Benchmark for Sr2Cr2F10·H2O (Cmce)

Volume: expt.: 12.13 Å³/atom (295 K, diffraction) | calculated: r2SCAN+U 12.12 Å³/atom